Simulation summary

1. wurtzite GaN, (0001) biaxial strain, ε = -0.75%: HSE06@PBE theoretical minimum direct energy gap 3.247 eV; vs experimental value: unstrained GaN (P63mc): band gap 3.34 eV
2. K4H3Br (Pm-3m, cubic): DFT-PBE shear modulus (VRH average) 9.03 GPa, Young's modulus (Voigt–Reuss–Hill average) 22.20 GPa, highest zone-center phonon frequency of the computed cell 486.5 1/cm, mixing energy relative to KBr and KH in the Fm-3m structure 67.24 meV atom⁻¹, Hill-averaged Poisson ratio 0.229, longitudinal wave velocity of the polycrystalline aggregate 3.888 km s⁻¹
3. B2 MgAg (Pm-3m), +4.5% biaxial strain in the (001) plane: DFT-r2SCAN (remark: doubtful: the k-mesh, or the interpolation on it, may be too coarse) lowest ω_opt(Γ) (< 0 if imaginary) 183.7 1/cm
4. zinc-blende GaSb (F-43m), +2.4% biaxial strain in the (001) plane: PBE+D3 energy relative to the unstrained structure 7.584 meV atom⁻¹, average in-plane stress (tensile positive) 1.756 GPa